First-principles data

FePt3Ga (C2/c), (010) surface, 21.7 Å film by hybrid DFT (HSE06) => net spin moment 0.8 μ_B/atom
LaAuS2 (No. 12) by PBEsol+D3(BJ) (remark: doubtful) => direction-averaged hole mass m_h (harmonic mean) 0.752 m_0
Ba3RuN3 (No. 176) by HSEsol => DOS within ~0.4 eV of E_F 0.606 states/eV per atom
Hf3Zr3C2N4 (P3m1), O substituting for C (next to 6 Zr), 1 in 6 by DFT (r2SCAN) => substitution energy E_sub -3.4 eV
HfNb2Ga2 (P4/mbm) by DFT (PBEsol) => volume per atom 17 Å^3/atom
Ti6CuGa2 (No. 189) by DFT (r2SCAN) => DOS within ~0.4 eV of E_F 1.049 states/eV per atom, arithmetic mean of the Voigt and Reuss shear moduli 71.39 GPa, Hill-averaged Young's modulus 181.5 GPa, elastic stiffness coefficient c11 226.6 GPa, elastic stiffness coefficient c12 92.39 GPa, elastic stiffness coefficient c13 90.26 GPa
V3Mn2Co (No. 123) by DFT (r2SCAN) (remark: doubtful) => lattice constant a 2.942 Å, unit-cell parameter c 8.692 Å
CuAl2-type FeGe2 by r2SCAN+rVV10 => DOS within ~0.4 eV of E_F 0.400 states/eV per atom, spin polarisation in the vicinity of the Fermi level -5.78 %, highest spin moment of any atom 2.006 μ_B [expt.: ordered moment 1.2 μB (tetragonal Al2Cu type, for Fe)]
Pb3O4(100) surface (No. 55), t_film = 17.0 Å by vdW-DF3-opt1 (remark: doubtful: it includes the strain energy of another functional's geometry) => surface energy per unit area 0.4 J m-2
ordered Sn0.5Ge0.5SSe (No. 16) by DFT (LDA) (remark: doubtful: it includes the strain energy of another functional's geometry) => E_form -0.2 eV atom⁻¹
La3ScZn4(110) surface (No. 123), t_film = 12.3 Å by HSE03 => theoretical energy band gap 0.0 eV
Ca3Ag8 (Im-3m), Au substituting for Ag (6-fold site), 1 in 32 by mBEEF => substitution energy E_sub -0.6 eV
TiNb3C2N2 (R3m), neutral N vacancy (next to 3 Nb and 3 Ti), 32-atom cell, from the pure elements by DFT (PBEsol) => formation energy E_f 2.0 eV
HoRu2Ge2(100) surface (No. 139), t_film = 4.2 Å by DFT (PBEsol) (remark: doubtful) => DOS within ~0.2 eV of E_F 1.451 states/eV per atom, spin polarisation in the vicinity of the Fermi level -31.79 %
Ta2AuAl (No. 99) by DFT (PBEsol) => volume per atom 17 Å^3/atom
CoNiW2P4(10-10) surface (No. 164), t_film = 8.6 Å by DFT (PBEsol) => surface energy per unit area 2.2 J m-2
AgZn5 (P-62m), neutral Zn vacancy (next to 2 Ag and 10 Zn), 36-atom cell by DFT (r2SCAN) => average outward movement of the atoms coordinating the defect site -0.054 Å, max. displacement of host atoms 0.081 Å
InSn11O6F6Br6 (No. 1) by OFR2 => highest spin moment of any atom 0.409 μ_B
SnSi2Ge3 (No. 25), neutral Ge vacancy (V_Ge) (site 6 of 6), periodic cell with 24 atoms by DFT (r2SCAN) => theoretical energy gap between occupied and unoccupied states 0.000 eV
Y4ZnGa3 (No. 44) by hybrid DFT (HSE06) => theoretical energy band gap 0.0 eV
Ca3Cu2O5 (No. 71), neutral Cu vacancy (V_Cu), 50-atom host supercell, chemical potentials taken from the elemental phases by hybrid DFT (HSE06) (remark: doubtful: it includes the strain energy of another functional's geometry) => formation energy E_f 0.9 eV
MgZnPbMnO6 (No. 146) by DD-RSH-CAM => net spin moment 0.3 μ_B/atom
TiV2SnO (No. 63) by DFT (PBEsol) => E_form -1.0 eV atom⁻¹
Mg14CuAl (No. 187), neutral Al on the Mg site (Al_Mg) (next to 2 Cu and 10 Mg), periodic cell with 48 atoms by DFT (LDA) (remark: doubtful) => DOS within ~0.4 eV of E_F 0.316 states/eV per atom
ordered Zn0.25Mg0.75S (No. 42) by hybrid DFT (HSE06) => theoretical energy band gap 4.2 eV
YbCo3 (No. 166) by DFT (PBEsol) (remark: doubtful) => DOS within ~0.4 eV of E_F 2.455 states/eV per atom
CdZn4SSe4 (I-4m2) by Stillinger-Weber (force field) => elastic stiffness coefficient c44 35.43 GPa, Poisson's ratio (Voigt–Reuss–Hill average) 0.301, polycrystalline longitudinal sound velocity 4.571 km s⁻¹, S-wave velocity of the polycrystalline material 2.437 km s⁻¹, Θ_D (elastic) 284.4 K
CuTe2Se2 (No. 2) by DFT (r2SCAN) => DOS within ~0.4 eV of E_F 0.440 states/eV per atom
RbKSe5(010) surface (No. 8), t_film = 16.8 Å by HISS (remark: doubtful: the cells may differ in a second way, such as a distortion that only some of them made, so their differences needn't come from the stated change) => conduction band minimum below the vacuum level 2.9 eV
Cd5ZnS2Se4(10-10) surface (No. 157), t_film = 12.6 Å by DFT (PBEsol) => surface energy per unit area 0.3 J m-2
CaY3Bi4(010) surface (No. 13), t_film = 8.8 Å by hybrid DFT (HSE06) => E_vac − E_F 4.3 eV
SrMgAu2Ge2 (No. 164) by PET-MAD-S 1.6 (machine-learned potential) => arithmetic mean of the Voigt and Reuss shear moduli 23.72 GPa, Hill-averaged Young's modulus 63.66 GPa, elastic stiffness coefficient c11 147.7 GPa, elastic stiffness coefficient c12 67.80 GPa, elastic stiffness coefficient c13 40.16 GPa, elastic stiffness coefficient c33 69.95 GPa